DFT results

Calculations on Sn₃TiS₆Se₂ (Cm) with PET-MAD-S 1.6+D3(BJ) (machine-learned potential) (remark: without LO-TO splitting) yield a maximum zone-center phonon frequency (no LO-TO splitting) of 344 cm⁻¹.
With PET-OMat-S (machine-learned potential), we obtain for NiTiSi₂ (P4/mmm) (remark: without LO-TO splitting) a maximum zone-center phonon frequency (no LO-TO splitting) of 392 cm⁻¹.
Calculations on TiHfCl₈ (P2) (-1.5% [001] uniaxial strain) with PBE+D3(BJ) (remark: without LO-TO splitting) yield a maximum zone-center phonon frequency (no LO-TO splitting) of 440 cm⁻¹.
With PET-MAD-S 1.6 (machine-learned potential), we obtain for ZnK₆Te₄ (P6₃mc) (remark: without LO-TO splitting) a maximum zone-center phonon frequency (no LO-TO splitting) of 158 cm⁻¹.
Calculations on Nb₂O₅ (diniobium pentoxide) (Pmmn) with r2SCAN (remark: without LO-TO splitting) yield a maximum zone-center phonon frequency (no LO-TO splitting) of 977 cm⁻¹. Measurements on Nb2O5 (H, P2/m) find a highest zone-centre phonon of 995 cm⁻¹ (298 K).
With LDA, we obtain for SrAs₂O₆ (P3̄1m) (remark: without LO-TO splitting) a maximum zone-center phonon frequency (no LO-TO splitting) of 743 cm⁻¹.
Calculations on B2NP (P3m1) with GFN1-xTB (tight binding) (remark: without LO-TO splitting) yield a maximum zone-center phonon frequency (no LO-TO splitting) of 938 cm⁻¹.
Calculations on zinc-blende GaAs (F-43m) (-0.8% uniaxial strain along [110]) with SevenNet-0 (machine-learned potential) (remark: without LO-TO splitting) yield a maximum zone-center phonon frequency (no LO-TO splitting) of 218 cm⁻¹. As measured, unstrained GaAs (F-43m) has a highest zone-centre phonon of 269 cm⁻¹ (far-infrared ellipsometry).
With rVV10, we obtain for graphite (C) (P63/mmc) (+3% biaxial strain in the (0001) plane, other dimensions held) (remark: without LO-TO splitting) a maximum zone-center phonon frequency (no LO-TO splitting) of 1331 cm⁻¹. When unstrained C (graphite, P63/mmc) is measured, the highest zone-centre phonon is 1588 cm⁻¹ (E2u intralayer mode, IR active, infrared reflectance).
Calculations on CoSO4 (Cmcm) with PET-OMat-S (machine-learned potential) (remark: without LO-TO splitting) yield a maximum zone-center phonon frequency (no LO-TO splitting) of 1152 cm⁻¹.
Calculations on SrFCl (P4/nmm) (constrained to the SrFBr lattice) with PBE (remark: without LO-TO splitting) yield a maximum zone-center phonon frequency (no LO-TO splitting) of 281 cm⁻¹.
Calculations on chalcopyrite CuGaSe2 (I-42d) (at 4 GPa) with PBE (remark: without LO-TO splitting) yield a maximum zone-center phonon frequency (no LO-TO splitting) of 247 cm⁻¹. In the lab, CuGaSe2 (I-42d) at ambient pressure shows a highest zone-centre phonon of 257 cm⁻¹ (polarised infrared reflectivity).